First-principles data

| crystal | symmetry | functional | remark | result | experiment |
|---|---|---|---|---|---|
| Ni₁₆Sn₁₅AsO₄₈ | R3 | r²SCAN+U | the magnetic order is undecided | largest site-resolved magnetic moment 1.72 μB; magnetisation μ_0M 0.00 T; energy by which FM order is favored over the best competing order -2 meV per magnetic atom | - |
| Ag₆MgF₁₂ (silver magnesium fluoride) | R3̄ | r²SCAN+rVV10 | - | largest site-resolved magnetic moment 0.42 μB; magnetisation μ_0M 0.18 T; absolute DOS spin polarization at E_F 100 %; energy by which FM order is favored over the best competing order 7 meV per magnetic atom | - |
| intermetallic TiCo₅ | Cmmm | r²SCAN | - | largest site-resolved magnetic moment 1.80 μB; magnetisation μ_0M 1.17 T; absolute DOS spin polarization at E_F 49 %; energy by which FM order is favored over the best competing order 135 meV per magnetic atom | - |
| LiLa2RuO6 | P21/c | PBEsol | - | largest site-resolved magnetic moment 1.38 μB; magnetisation μ_0M 0.00 T; energy by which FM order is favored over the best competing order -41 meV per magnetic atom | ordered moment = 2.2 μB (powder, for Ru, neutron diffraction) |